Relaxed structures from a DFT study of S on F's site in YOF (R-3m)

They can include metastable forms and reference structures, such as a clean host or a free molecule. Learned potentials proposed many of the starting structures, and made any amorphous part.

A periodic cell (F21O22SY22, charge +3), relaxed in r2SCAN with forces of up to 0.21 eV/Å left:
66
Lattice="7.5924 -6.5752 0 -7.5924 -2.1917 6.2998 -1.8981 -7.6711 -6.2998" pbc="T T T"
F 0.016 -8.799 -5.613
Y 3.76 -13.148 -4.551
Y -1.852 -9.869 -4.559
Y 1.935 -9.872 -4.567
O -1.94 -7.673 -4.064
O 0.042 -10.96 -4.022
O 3.819 -11.005 -4.034
O 1.807 -7.701 -3.971
O -0.203 -13.27 -2.467
O 1.954 -9.911 -2.352
O 5.675 -9.679 -2.418
O -1.838 -9.834 -2.272
O -3.845 -6.548 -2.277
O -5.64 -9.793 -2.183
O -0.025 -6.65 -2.23
Y -1.961 -7.643 -1.879
Y 0.009 -10.995 -1.801
Y 3.793 -10.927 -1.748
Y 1.893 -7.738 -1.718
Y -5.764 -7.633 -1.735
Y -0.025 -4.409 -1.703
Y -3.739 -10.891 -1.648
Y 5.697 -7.645 -1.574
F 1.725 -12.076 -0.668
F -5.604 -12.045 -0.665
F -7.645 -8.769 -0.667
F 1.897 -5.538 -0.691
F -1.906 -5.417 -0.681
F -1.837 -12.042 -0.646
F 0.35 -9.065 -0.579
F 3.78 -8.751 -0.616
F -3.684 -8.682 -0.568
F -0.036 -2.226 -0.624
F -1.918 -14.261 0.647
F -3.855 -4.384 0.634
F -5.768 -7.675 0.689
F 5.685 -7.648 0.682
F 3.783 -4.386 0.663
F 1.933 -7.632 0.845
F -0.028 -4.433 0.821
F -3.697 -10.891 0.856
S -1.591 -7.675 0.876
F -0.057 -11.021 1.006
Y 1.97 -5.401 1.636
Y -1.907 -12.221 1.687
O -1.851 -9.038 1.695
Y 0.451 -9.018 1.747
Y -7.637 -8.823 1.754
Y -4.074 -8.712 1.771
Y 3.874 -8.679 1.808
O -0.527 -6.866 1.815
Y -5.74 -5.557 1.806
Y -2.125 -5.213 1.802
O 3.793 -6.517 2.311
O 2.17 -9.992 2.413
O -7.634 -6.687 2.36
O -3.876 -6.541 2.361
O -1.889 -3.154 2.371
O 0.026 -8.818 3.935
O -3.753 -8.836 3.976
O -1.845 -5.443 3.999
O -5.73 -5.519 4.097
Y -3.793 -6.586 4.582
Y -0.057 -6.628 4.654
Y -5.622 -3.321 4.666
F -1.916 -7.666 5.622

A periodic cell (F21O22SY22, charge +3), relaxed in r2SCAN with forces of up to 0.14 eV/Å left:
66
Lattice="7.5924 -6.5752 0 -7.5924 -2.1917 6.2998 -1.8981 -7.6711 -6.2998" pbc="T T T"
F 0.026 -8.817 -5.686
F 1.824 -12.116 -5.41
Y 3.807 -13.152 -4.563
Y -1.834 -9.774 -4.634
Y 1.832 -9.918 -4.524
O -1.875 -7.635 -4.07
O -0.049 -10.999 -3.987
O 3.766 -10.945 -4.015
O 1.814 -7.779 -4.012
O 0.001 -6.544 -2.389
O 0.009 -13.207 -2.261
O -5.636 -9.888 -2.264
O -1.889 -9.829 -2.333
O 5.662 -9.849 -2.346
O -3.788 -6.567 -2.31
O 3.643 -6.621 -2.301
O 1.808 -9.895 -2.229
Y -1.891 -7.647 -1.87
Y -0.046 -4.361 -1.89
Y -3.759 -10.886 -1.778
Y 3.755 -10.947 -1.766
Y 5.682 -7.671 -1.767
Y -0.063 -11.002 -1.748
Y -5.637 -7.683 -1.728
Y 1.794 -7.735 -1.707
F -1.988 -12.095 -0.771
F -1.845 -5.535 -0.772
F 0.025 -2.185 -0.838
F 1.896 -12.099 -0.691
F -7.494 -8.765 -0.668
F 3.815 -8.821 -0.688
F -3.65 -8.722 -0.609
F 1.693 -5.644 -0.566
F -0.258 -8.539 -0.509
F 0.135 -4.201 0.521
F -1.886 -14.252 0.634
F -3.857 -11.015 0.617
F 0.01 -10.913 0.623
F 5.721 -7.606 0.592
F 1.941 -7.771 0.7
F -3.75 -4.483 0.729
F -5.543 -7.631 0.842
Y -1.611 -5.128 1.384
Y -5.784 -5.416 1.618
Y -1.947 -12.064 1.676
Y -3.923 -9.036 1.698
Y -7.58 -8.752 1.683
Y 3.808 -8.751 1.707
Y 0.054 -8.781 1.776
O -2.979 -6.888 1.822
Y 1.913 -5.546 1.821
O -0.002 -6.552 2.126
O -1.916 -9.833 2.218
O -7.625 -6.523 2.181
O -1.83 -3.172 2.23
O 1.919 -9.895 2.297
O 3.819 -6.622 2.326
S -2.411 -6.954 3.32
O -1.823 -5.463 3.683
O -5.621 -5.618 3.873
O 0.081 -8.776 4.04
Y -5.634 -3.334 4.547
Y 0.108 -6.653 4.6
Y -4.193 -6.717 5.042
F -3.762 -4.539 5.592
F -1.995 -7.496 5.672

A periodic cell (F43O44SY44, charge +3), relaxed in r2SCAN:
132
Lattice="-1.8981 -1.0959 12.5995 -11.3886 2.1917 -6.2998 3.7962 -10.9587 -6.2998" pbc="T T T"
O -7.589 -8.758 -10.376
O -5.704 -7.713 -8.569
O -7.587 -4.419 -8.545
Y -7.621 -8.743 -8.182
Y -3.776 -8.794 -8.059
Y -5.689 -5.495 -7.988
F -9.502 -3.131 -7.062
F -3.827 -6.612 -6.953
F -1.96 -9.855 -6.924
F -7.618 -6.63 -6.896
F 0.033 -8.784 -5.625
F -1.917 -5.453 -5.611
F -9.549 -5.329 -5.645
F -7.603 -2.151 -5.631
F -9.469 1.125 -5.64
S -7.338 -8.825 -5.39
F -3.755 -8.723 -5.434
F -5.726 -5.545 -5.436
Y 1.91 -9.846 -4.604
Y 0.023 -6.589 -4.564
Y -3.681 -6.486 -4.642
Y -5.695 -3.262 -4.55
Y -9.554 -3.198 -4.574
Y -7.582 -0.009 -4.571
Y -1.765 -9.867 -4.547
O -6.258 -7.996 -4.502
Y -7.829 -6.302 -4.529
O 1.907 -7.664 -4.016
O -1.852 -7.644 -4.008
O -3.767 -4.364 -3.99
O -7.655 -4.241 -3.974
O -9.524 -1.053 -4.024
O -5.695 -1.112 -4.003
O -3.978 -6.693 -2.462
O -5.648 -9.885 -2.403
O -7.554 -0.031 -2.35
O -1.864 -9.839 -2.267
O 1.905 -9.839 -2.328
O -7.549 -6.551 -2.331
O -0.002 -6.558 -2.277
O -9.52 -3.259 -2.284
O -5.705 -3.294 -2.26
O -1.882 -3.282 -2.288
O -11.374 0.042 -2.284
O -3.83 0.02 -2.241
Y -1.911 -7.669 -1.751
Y -0.007 -4.354 -1.769
Y -9.475 -1.084 -1.771
Y 0.019 -10.938 -1.725
Y 1.878 -7.653 -1.747
Y -9.53 -7.628 -1.728
Y -3.823 -4.391 -1.737
Y -7.607 -4.334 -1.695
Y -5.695 -1.1 -1.702
Y -1.934 -1.107 -1.693
Y -5.736 -7.689 -1.614
F -1.994 -5.516 -0.77
F -3.828 -8.776 -0.685
F -7.593 -8.749 -0.696
F 0.013 -8.745 -0.672
F -9.458 -5.477 -0.696
F -5.659 -5.515 -0.669
F -3.764 -2.237 -0.706
F 0.039 -2.178 -0.682
F -7.643 -2.164 -0.622
F -9.184 0.898 -0.617
F -0.07 -4.376 0.644
F -0.099 -10.917 0.686
F -9.459 -7.659 0.679
F -5.709 -7.68 0.675
F -1.938 -7.649 0.669
F -7.54 -4.422 0.704
F -3.789 -4.383 0.702
F -5.621 -1.163 0.67
F -1.904 -1.103 0.673
F -9.515 -1.166 0.906
Y -0.112 -8.692 1.743
Y -1.928 -5.453 1.74
Y -11.384 -2.36 1.652
Y -0.026 -2.189 1.716
O -11.357 0.769 1.743
Y -9.034 0.835 1.71
Y -7.574 -8.76 1.759
Y -3.803 -8.758 1.755
Y -9.458 -5.533 1.762
Y -5.667 -5.493 1.783
Y -7.513 -2.327 1.78
Y -3.781 -2.201 1.755
O -5.692 -9.856 2.293
O -1.937 -9.848 2.316
O 1.762 -9.749 2.326
O -7.562 -6.596 2.346
O -3.797 -6.582 2.311
O -0.036 -6.532 2.297
O -9.481 -3.373 2.312
O -1.886 -3.271 2.322
O -3.749 -0.008 2.301
O -5.641 -3.329 2.351
O -7.329 -0.162 2.357
O -11.38 -1.96 3.823
O -3.807 -8.759 4.03
O -0.048 -8.727 4.044
O -1.907 -5.448 4.022
O -5.678 -5.493 4.074
O -7.58 -2.251 4.057
O -3.763 -2.167 4.054
Y -1.919 -9.845 4.586
Y -3.775 -6.571 4.578
Y -0.019 -6.554 4.561
Y -9.482 -3.287 4.564
Y -5.657 -3.307 4.627
Y -1.881 -3.265 4.584
Y -7.516 -0.046 4.632
Y -11.381 0.058 4.69
F 0.044 -10.961 5.589
F 0.001 -4.328 5.639
F -9.494 -1.067 5.592
F -5.699 -1.101 5.631
F -1.924 -7.649 5.651
F -7.607 -4.45 5.671
F -3.718 -4.337 5.682
F -1.833 -0.999 5.71
F 0.027 -6.59 6.964
F -5.702 -3.295 6.995
F -7.608 -0.001 6.993
F -1.816 -3.187 7.19
Y -3.793 -4.357 8.053
Y -5.777 -1.083 8.068
Y -2.212 -0.99 8.072
O -1.89 -5.513 8.57
O -3.914 -2.18 8.634
O -1.866 -1.118 10.263

A periodic cell (F21O22SY22, charge +2, atomic moments summing to 0.8 μB), relaxed in r2SCAN with forces of up to 0.22 eV/Å left:
66
Lattice="7.5924 -6.5752 0 -7.5924 -2.1917 6.2998 -1.8981 -7.6711 -6.2998" pbc="T T T"
F -0.004 -8.813 -5.629
Y 3.721 -13.146 -4.593
Y -1.857 -9.887 -4.578
Y 1.909 -9.889 -4.575
O -1.958 -7.674 -4.127
O 0.011 -10.973 -4.008
O 3.809 -11.004 -4.049
O 1.785 -7.702 -4.008
O 1.951 -9.901 -2.36
O 5.68 -9.701 -2.437
O -0.065 -13.182 -2.322
O -1.85 -9.824 -2.282
O -3.851 -6.553 -2.32
O -0.036 -6.641 -2.297
O -5.675 -9.836 -2.235
Y -1.966 -7.643 -1.956
Y 0.021 -10.97 -1.761
Y 3.796 -10.937 -1.754
Y -3.765 -10.897 -1.659
Y -5.738 -7.654 -1.744
Y 1.882 -7.728 -1.736
Y -0.024 -4.409 -1.735
Y 5.687 -7.663 -1.579
F -1.869 -12.016 -0.666
F -7.657 -8.8 -0.704
F 3.797 -8.796 -0.664
F -3.838 -8.747 -0.654
F -1.906 -5.48 -0.727
F 1.87 -5.526 -0.717
F -5.633 -12.035 -0.648
F 1.833 -12.004 -0.635
F 0.308 -8.994 -0.613
F -0.052 -2.224 -0.642
F -1.918 -14.244 0.633
S -1.764 -7.733 0.722
F 5.662 -7.671 0.672
F -5.789 -7.649 0.669
F 2.002 -7.644 0.722
F -3.745 -4.38 0.691
F -0.042 -4.396 0.72
F 3.759 -4.4 0.661
F -3.703 -10.885 0.861
F -0.069 -10.948 0.978
O -1.873 -9.059 1.645
Y -1.9 -12.212 1.654
Y -7.651 -8.803 1.701
Y 0.392 -8.822 1.75
Y 1.889 -5.459 1.708
Y -4.105 -8.696 1.757
Y 3.874 -8.739 1.782
Y -5.727 -5.494 1.778
Y -1.981 -5.31 1.854
O -7.621 -6.66 2.318
O -0.041 -6.603 2.261
O 3.773 -6.559 2.302
O 2.093 -9.93 2.362
O -3.879 -6.536 2.363
O -1.861 -3.201 2.374
O -0.023 -8.87 3.949
O -3.764 -8.845 3.956
O -1.902 -5.445 4.049
O -5.737 -5.495 4.073
Y -0.033 -6.614 4.545
Y -3.821 -6.587 4.583
Y -5.658 -3.322 4.63
F -1.914 -7.674 5.6

A periodic cell (F21O22SY22, charge +4, atomic moments summing to 0.8 μB), relaxed in r2SCAN with forces of up to 0.20 eV/Å left:
66
Lattice="7.5924 -6.5752 0 -7.5924 -2.1917 6.2998 -1.8981 -7.6711 -6.2998" pbc="T T T"
F 0.016 -8.734 -5.662
Y 3.814 -13.151 -4.55
Y -1.832 -9.747 -4.618
Y 1.867 -9.898 -4.543
O 0.004 -10.954 -4.039
O 3.759 -10.973 -3.99
O 1.843 -7.757 -3.972
O -1.868 -7.623 -4.027
O -0.158 -13.226 -2.436
O -1.877 -9.846 -2.355
O -5.679 -9.806 -2.259
O -3.805 -6.594 -2.289
O 0.029 -6.561 -2.299
O 1.836 -9.868 -2.228
O 5.672 -9.894 -2.244
Y -0.06 -10.982 -1.787
Y 3.74 -10.976 -1.755
Y -3.766 -10.876 -1.75
Y -1.885 -7.652 -1.823
Y -5.722 -7.639 -1.766
Y 0.043 -4.392 -1.796
Y 1.871 -7.678 -1.71
Y 5.702 -7.717 -1.728
Y -1.879 -14.236 -1.538
F 0.084 -2.226 -0.776
F -5.711 -12.084 -0.715
F -1.909 -12.051 -0.668
F 1.817 -12.141 -0.736
F 1.93 -5.474 -0.67
F -7.558 -8.682 -0.644
F -0.186 -8.699 -0.56
F 3.743 -8.71 -0.629
F -1.88 -5.579 -0.643
F -3.564 -8.723 -0.55
F -3.863 -11.055 0.638
F 0.061 -11.043 0.642
F 5.747 -7.594 0.589
F -1.893 -14.249 0.703
F -3.862 -4.438 0.668
F 0.049 -4.391 0.711
F 3.785 -4.376 0.688
F -5.545 -7.669 0.814
F 1.743 -7.601 0.839
Y -1.909 -4.959 1.514
Y -1.939 -12.141 1.748
Y -3.922 -9.078 1.674
Y 0.132 -9.056 1.668
Y -7.568 -8.77 1.738
Y 3.756 -8.637 1.729
Y -5.765 -5.515 1.65
Y 1.985 -5.403 1.67
O -0.679 -6.864 1.962
O -3.187 -6.837 2.027
O -1.887 -9.979 2.198
O -1.912 -3.016 2.242
O 1.974 -9.939 2.287
O -7.601 -6.569 2.269
O 3.796 -6.514 2.276
S -1.913 -7.435 2.767
O -1.871 -5.351 3.849
O -3.808 -8.74 3.947
O 0.041 -8.71 3.945
O -5.55 -5.597 3.86
Y -5.633 -3.303 4.555
Y -3.795 -6.558 4.727
F -1.901 -7.579 5.652

A periodic cell (F21O22SY22, charge +1), relaxed in r2SCAN with forces of up to 0.25 eV/Å left:
66
Lattice="7.5924 -6.5752 0 -7.5924 -2.1917 6.2998 -1.8981 -7.6711 -6.2998" pbc="T T T"
F -0.001 -8.822 -5.629
Y 3.739 -13.152 -4.576
Y -1.867 -9.905 -4.563
Y 1.909 -9.888 -4.562
O -1.946 -7.686 -4.128
O 0.011 -10.961 -3.977
O 3.824 -11.006 -4.023
O 1.774 -7.706 -3.992
O 5.684 -9.686 -2.421
O -5.716 -9.882 -2.283
O 1.964 -9.895 -2.347
O -1.865 -9.838 -2.273
O -3.83 -6.569 -2.3
O -0.033 -6.626 -2.291
O 0.02 -13.132 -2.233
Y -1.95 -7.66 -1.926
Y -3.789 -10.928 -1.687
Y 0.036 -10.946 -1.714
Y 3.805 -10.944 -1.737
Y -5.712 -7.683 -1.73
Y 1.887 -7.714 -1.719
Y -0.02 -4.401 -1.725
Y 5.691 -7.637 -1.587
F -5.653 -12.055 -0.657
F -1.888 -12.014 -0.666
F -4.004 -8.857 -0.685
F -7.625 -8.8 -0.678
F 3.793 -8.811 -0.657
F -1.897 -5.487 -0.718
F 1.88 -5.506 -0.709
F 1.903 -11.978 -0.621
F 0.321 -8.948 -0.613
F -0.056 -2.234 -0.632
F -1.901 -14.219 0.665
S -1.868 -7.863 0.698
F 5.657 -7.684 0.67
F -5.794 -7.624 0.694
F 2.008 -7.618 0.724
F -3.715 -4.403 0.723
F -0.012 -4.415 0.72
F 3.776 -4.393 0.689
F -3.761 -10.937 0.84
F -0.05 -10.957 0.901
Y -1.898 -12.153 1.668
Y -7.649 -8.791 1.717
O -1.896 -9.21 1.754
Y 3.86 -8.783 1.771
Y -4.096 -8.705 1.767
Y 0.318 -8.715 1.783
Y -5.72 -5.472 1.774
Y 1.917 -5.458 1.772
Y -1.897 -5.431 1.852
O 2.026 -9.909 2.333
O -7.628 -6.634 2.331
O 3.8 -6.579 2.32
O -3.886 -6.544 2.388
O 0.093 -6.541 2.389
O -1.855 -3.253 2.359
O -3.776 -8.839 3.988
O -0.017 -8.845 4.004
O -5.742 -5.485 4.071
O -1.896 -5.481 4.062
Y -3.822 -6.583 4.595
Y 0.017 -6.579 4.58
Y -5.674 -3.32 4.616
F -1.908 -7.668 5.633

A periodic cell (F21O22SY22, charge +2, atomic moments summing to 0.8 μB), relaxed in r2SCAN with forces of up to 0.19 eV/Å left:
66
Lattice="7.5924 -6.5752 0 -7.5924 -2.1917 6.2998 -1.8981 -7.6711 -6.2998" pbc="T T T"
F -0.001 -8.817 -5.615
Y 3.717 -13.147 -4.586
Y -1.859 -9.891 -4.57
Y 1.913 -9.89 -4.57
O -1.963 -7.675 -4.12
O 0.011 -10.978 -4.004
O 3.808 -11.009 -4.039
O 1.791 -7.705 -3.997
O 1.952 -9.906 -2.359
O 5.68 -9.708 -2.422
O -0.066 -13.188 -2.314
O -1.846 -9.823 -2.275
O -0.036 -6.663 -2.277
O -3.863 -6.55 -2.308
O -5.668 -9.836 -2.216
Y -1.981 -7.641 -1.948
Y 0.021 -10.975 -1.765
Y 3.794 -10.938 -1.742
Y -5.741 -7.656 -1.728
Y 1.883 -7.738 -1.722
Y -0.024 -4.422 -1.72
Y -3.758 -10.899 -1.643
Y 5.69 -7.669 -1.568
F -7.649 -8.802 -0.686
F 3.792 -8.803 -0.652
F -1.906 -5.484 -0.727
F 1.872 -5.533 -0.707
F -5.634 -12.041 -0.64
F -1.846 -12.001 -0.645
F 1.813 -11.998 -0.612
F 0.342 -9.043 -0.569
F -3.824 -8.744 -0.646
F -0.046 -2.231 -0.631
F -1.918 -14.246 0.636
S -1.742 -7.721 0.721
F 5.662 -7.681 0.68
F -5.779 -7.649 0.682
F 2.003 -7.644 0.737
F -3.743 -4.391 0.701
F -0.046 -4.402 0.729
F 3.757 -4.405 0.671
F -3.701 -10.889 0.868
F -0.077 -10.952 1.071
O -1.867 -9.043 1.644
Y -1.897 -12.226 1.67
Y -7.647 -8.814 1.715
Y 1.887 -5.466 1.716
Y 0.4 -8.829 1.77
Y -4.096 -8.699 1.766
Y 3.876 -8.742 1.797
Y -5.725 -5.499 1.795
Y -1.981 -5.315 1.872
O -7.62 -6.681 2.337
O -0.042 -6.605 2.274
O 3.774 -6.564 2.314
O 2.105 -9.935 2.38
O -3.871 -6.542 2.379
O -1.859 -3.204 2.389
O -3.76 -8.853 3.966
O -0.018 -8.873 3.968
O -5.736 -5.504 4.084
O -1.894 -5.446 4.07
Y -3.817 -6.593 4.598
Y -0.03 -6.623 4.559
Y -5.651 -3.328 4.644
F -1.916 -7.681 5.614

A periodic cell (F21O22SY22, charge +3), relaxed in HSE06 with forces of up to 0.14 eV/Å left:
66
Lattice="7.5924 -6.5752 0 -7.5924 -2.1917 6.2998 -1.8981 -7.6711 -6.2998" pbc="T T T"
F 0.013 -8.799 -5.609
Y -1.856 -9.87 -4.554
Y 1.937 -9.869 -4.558
Y 3.762 -13.147 -4.54
O -1.938 -7.674 -4.052
O 0.044 -10.958 -4.018
O 3.819 -11.008 -4.029
O 1.812 -7.698 -3.968
O -0.208 -13.27 -2.477
O 1.957 -9.913 -2.357
O 5.676 -9.668 -2.431
O -1.841 -9.833 -2.283
O -3.843 -6.549 -2.281
O -5.64 -9.79 -2.191
O -0.029 -6.655 -2.237
Y -1.959 -7.644 -1.874
Y 0.008 -10.986 -1.807
Y 3.795 -10.927 -1.756
Y -3.738 -10.891 -1.662
Y 1.888 -7.741 -1.725
Y -5.762 -7.634 -1.742
Y -0.019 -4.413 -1.713
Y 5.694 -7.649 -1.566
F 1.713 -12.081 -0.674
F -5.601 -12.041 -0.669
F -1.835 -12.041 -0.651
F -7.646 -8.769 -0.672
F 1.899 -5.542 -0.695
F -1.903 -5.406 -0.693
F 0.348 -9.066 -0.585
F 3.781 -8.752 -0.62
F -3.682 -8.686 -0.573
F -0.039 -2.228 -0.627
F -1.919 -14.267 0.649
F -3.853 -4.389 0.64
F -5.765 -7.675 0.698
F 5.681 -7.645 0.689
F 3.788 -4.385 0.666
F -0.025 -4.435 0.833
F -3.688 -10.89 0.863
S -1.59 -7.67 0.883
F 1.929 -7.631 0.859
F -0.061 -11.019 1.027
Y 1.984 -5.394 1.637
Y -1.907 -12.24 1.688
O -1.851 -9.018 1.704
Y 0.445 -9.013 1.743
Y -7.635 -8.825 1.763
Y -4.075 -8.71 1.774
Y 3.872 -8.676 1.816
O -0.534 -6.871 1.815
Y -5.74 -5.558 1.819
Y -2.126 -5.219 1.804
O 3.797 -6.517 2.317
O 2.157 -9.984 2.413
O -7.633 -6.69 2.364
O -3.881 -6.541 2.368
O -1.896 -3.16 2.369
O 0.023 -8.821 3.929
O -3.751 -8.84 3.97
O -1.845 -5.447 3.992
O -5.73 -5.515 4.095
Y -3.799 -6.587 4.576
Y -0.054 -6.625 4.653
Y -5.617 -3.322 4.66
F -1.912 -7.668 5.61

A periodic cell (F21O22SY22, charge +3), relaxed in DD-RSH-CAM with forces of up to 0.13 eV/Å left:
66
Lattice="7.5924 -6.5752 0 -7.5924 -2.1917 6.2998 -1.8981 -7.6711 -6.2998" pbc="T T T"
F 0.011 -8.798 -5.611
Y -1.852 -9.871 -4.558
Y 1.941 -9.871 -4.566
Y 3.761 -13.149 -4.543
O -1.94 -7.674 -4.056
O 1.901 -14.185 -3.98
O 0.053 -10.954 -4.018
O 3.822 -11.014 -4.027
O 1.813 -7.704 -3.967
O -0.21 -13.274 -2.484
O 1.964 -9.911 -2.365
O 5.673 -9.664 -2.434
O -1.84 -9.839 -2.287
O -3.845 -6.548 -2.284
O -5.646 -9.788 -2.198
O -0.028 -6.665 -2.238
Y -1.968 -7.646 -1.882
Y 0.014 -10.988 -1.815
Y 3.799 -10.926 -1.756
Y -3.744 -10.892 -1.66
Y 1.893 -7.742 -1.725
Y -5.764 -7.632 -1.738
Y -0.019 -4.418 -1.709
Y 5.694 -7.648 -1.559
F 1.695 -12.088 -0.679
F -5.606 -12.037 -0.672
F -7.644 -8.764 -0.668
F 1.902 -5.543 -0.691
F -1.9 -5.38 -0.715
F -1.829 -12.041 -0.644
F 0.386 -9.093 -0.574
F -3.689 -8.699 -0.583
F 3.782 -8.749 -0.619
F -0.05 -2.232 -0.619
F -3.847 -4.397 0.64
F -1.919 -14.261 0.652
F -5.76 -7.677 0.707
F 5.673 -7.643 0.69
F 3.788 -4.389 0.665
F -0.019 -4.433 0.848
F -3.687 -10.892 0.874
S -1.593 -7.662 0.855
F 1.925 -7.63 0.883
F -0.064 -11.017 1.07
Y 1.991 -5.388 1.634
Y -1.907 -12.242 1.69
O -1.857 -8.979 1.671
Y 0.439 -9.009 1.751
Y -7.63 -8.83 1.763
Y -4.077 -8.708 1.77
Y 3.868 -8.676 1.816
O -0.562 -6.879 1.775
Y -5.739 -5.562 1.821
Y -2.127 -5.214 1.803
O 2.154 -9.986 2.417
O -7.635 -6.699 2.372
O -3.884 -6.538 2.377
O -1.898 -3.156 2.372
O 0.03 -8.817 3.934
O -3.752 -8.84 3.967
O -1.839 -5.444 3.99
O -5.734 -5.516 4.096
Y -3.794 -6.588 4.576
Y -0.051 -6.627 4.665
Y -5.621 -3.321 4.665
F -1.908 -7.669 5.61

A periodic cell (F21O22SY22, charge +4, atomic moments summing to 0.8 μB), relaxed in r2SCAN:
66
Lattice="7.5924 -6.5752 0 -7.5924 -2.1917 6.2998 -1.8981 -7.6711 -6.2998" pbc="T T T"
F -0.005 -8.806 -5.645
Y 3.739 -13.146 -4.564
Y -1.844 -9.873 -4.559
Y 1.901 -9.905 -4.566
O -1.951 -7.665 -4.059
O 1.741 -7.713 -4.062
O 0.033 -10.971 -4.022
O 3.799 -10.983 -4.01
O -0.049 -6.538 -2.36
O -0.032 -13.117 -2.32
O 1.895 -9.859 -2.282
O -1.863 -9.847 -2.31
O 5.672 -9.797 -2.347
O -3.85 -6.567 -2.311
O -5.624 -9.847 -2.188
Y -1.937 -7.646 -1.857
Y 0.011 -10.942 -1.768
Y 1.815 -7.672 -1.822
Y -5.727 -7.635 -1.768
Y 0.025 -4.395 -1.762
Y -1.858 -14.07 -1.693
Y 3.75 -10.996 -1.723
Y -3.728 -10.921 -1.689
Y 5.511 -7.874 -1.359
F -0.237 -15.473 -0.875
F 1.903 -5.494 -0.761
F -0.001 -2.063 -0.767
F -1.864 -12.021 -0.657
F -0.07 -8.661 -0.719
F -5.622 -12.062 -0.65
F 1.854 -12.019 -0.642
F 3.764 -8.9 -0.585
F -3.675 -8.654 -0.605
F -1.911 -5.661 -0.579
F -1.916 -14.211 0.642
F -5.865 -7.703 0.588
F 2.083 -7.625 0.562
F 3.807 -4.416 0.626
F -0.009 -4.324 0.631
F -3.669 -10.88 0.828
F -0.059 -10.867 0.792
F 5.675 -7.729 0.799
F -3.773 -4.41 0.751
Y 0.458 -8.752 1.401
Y -4.166 -8.767 1.595
Y -1.904 -12.191 1.706
O -1.844 -8.929 1.718
Y -7.7 -8.781 1.687
Y -5.683 -5.491 1.734
Y -1.889 -5.372 1.742
Y 1.934 -5.439 1.669
Y -3.707 -2.204 1.848
O 0.045 -6.642 2.15
O -3.767 -6.665 2.221
O -7.592 -6.568 2.271
O 3.762 -6.582 2.3
O -1.849 -3.286 2.345
O 1.983 -9.855 2.381
S -1.651 -8.163 3.051
O -0.366 -8.842 3.669
O -3.828 -8.962 3.918
O -5.629 -5.518 4.005
O -1.875 -5.447 4.032
Y -3.773 -6.615 4.556
Y -5.534 -3.389 4.652
F -1.855 -7.777 5.622
